DFT results

When CoSb6Te2 [P-62m, #189] (P = 2 GPa) is calculated with LDA, the change in volume is -3.331 %.

When Li6Pb5Al [P3m1, #156] is calculated with PET-MAD-S 1.6 (machine-learned potential), the lowest optical phonon at the zone centre (negative if imaginary) is 12.72 cm⁻¹.

When TiSi5N8 [I-4, #82] is calculated with PET-OMat-S+D3(BJ) (machine-learned potential), the elastic constant C44 is 151.2 GPa.

We ran PBE on a sheet of BiIn2SbTe6 (+2% uniaxial strain along a shortest lattice vector, other dimensions held) and found that its mean distance to the nearest neighbour is 2.988 Å, its height between the outermost atoms is 7.215 Å, its shortest distance from Sb to its first shell of neighbours is 2.945 Å and its longest distance from Sb to its first shell of neighbours is 3.279 Å.

We ran PET-OMAD-S (machine-learned potential) on ordered Mg0.5Zn0.5O [Cmmm, #65] ((001) plane strained biaxially by +1.6%) (remark: without LO-TO splitting) and found that its highest zone-center phonon frequency is 574 cm-1.

We ran RPBE on cubic GaAs (+1.5% biaxial strain in (001), no Poisson relaxation) and found that its energy relative to the unstrained cell is 4.253 meV/atom and its mean in-plane stress, positive in tension is 1.811 GPa.

When Ag2HfMoO6 [R-3, #148] is calculated with HSE06@PBE, the calculated band gap is 2.74 eV.

We ran optB88-vdW on HfTa2CN2 [P3m1, #156] and found that its density of states within about 0.2 eV of the Fermi level is 0.366 states/eV per atom.

When NaMnBi [P4/nmm] (+1.5% biaxial strain in the (110) plane) is calculated with PBE0, the calculated band gap is 1.68 eV.

We ran CHGNet 0.3.0 (machine-learned potential) on D022 TaAl3 (P = 8 GPa) and found that its volume is 15.0 Å³/atom. In experiments on TaAl3 (I4/mmm) at ambient pressure, the volume is 15.75 Å³/atom (293 K, diffraction).

We ran PBE on Cr4Ni2B [Fd-3m] and found that its formation energy is 0.08 eV/atom.

When Zr3Si3N8 [P-6] (+0.8% biaxial strain in the (0001) plane) is calculated with PBE, the energy relative to the unstrained cell is 1.303 meV/atom and the mean in-plane stress, positive in tension is 2.294 GPa.

We ran PBEsol on BaHfS3 [I4/mcm] and found that its density is 5.723 g/cm³, its mean distance to the nearest neighbour is 2.631 Å, its lattice constant a is 6.884 Å, its lattice constant c is 10.09 Å and its shortest distance from Hf to another atom is 2.493 Å.

We ran PET-OMat-S (machine-learned potential) on Cu2InAlO4 [C2/m, #12] ((010) plane strained biaxially by +1%) and found that its energy relative to the unstrained cell is 2.289 meV/atom and its mean in-plane stress, positive in tension is 3.057 GPa.

When ordered Hf0.5Ti0.5O2 [P-421m, #113] is calculated with PBE, the lattice constant a is 4.755 Å, the lattice constant c is 6.201 Å, the density is 6.877 g/cm³ and the mean distance to the nearest neighbour is 1.986 Å. Experiment gives Hf0.5Ti0.5O2 (Pbcn) a density of 7.21 g/cm³.

We ran PBEsol on Hf2Ag [I4/mmm, #139] (P = 3 GPa) and found that its density of states within about 0.2 eV of the Fermi level is 0.413 states/eV per atom and its mean Fermi velocity is 4.805 10⁵ m/s.

We ran rVV10 on ordered SnS0.5Se0.5 [Amm2, #38] (at the lattice parameters of Pb2SSe) and found that its mean electron effective mass is 0.15 m_e.

We ran MACE-MPA-0 (machine-learned potential) on In2AlN3 [P3m1] and found that its volume is 14.2 Å³/atom.

When IrPd3Si4 [P4mm] is calculated with PBE, the formation energy is -0.52 eV/atom.

We ran PBE on Sr2PdO3 [Immm] (-1.5% biaxial strain in the (100) plane) and found that its lattice constant a is 3.622 Å, its lattice constant b is 3.972 Å, its lattice constant c is 12.69 Å, its density is 5.994 g/cm³, its mean distance to the nearest neighbour is 2.156 Å and its shortest distance from O to its first shell of neighbours is 1.986 Å. Measurements on Sr2PdO3 (Immm) find a = 3.539, b = 3.985, c = 12.847 Å (diffraction, on the paper's own axes). Measurements on unstrained Sr2PdO3 (Immm) find a density of 6.06 g/cm³ (X-ray density, X-ray powder diffraction).

We ran GW (G₀W₀@PBE) on Ge2SbAsTe5 [P3m1, #156] (remark: doubtful: the step to a band edge, which was taken from another method's bands, may not hold here) and found that its calculated band gap is 0.21 eV.

When Ta3Co8Al [C2/m, #12] (P = 3 GPa) is calculated with PET-OMat-S (machine-learned potential), the volume is 12.2 Å³/atom.

We ran PBE on SrFe2AuGe [P4/nmm] and found that its net magnetic moment is 0.00 μB/atom.

When Mn2TiMoO7 [Cm, #8] (at the lattice parameters of Mn2GeMoO7) is calculated with PBEsol, the mean distance to the nearest neighbour is 1.840 Å and the mean distance from the Ti site to its 4 nearest neighbours is 1.838 Å.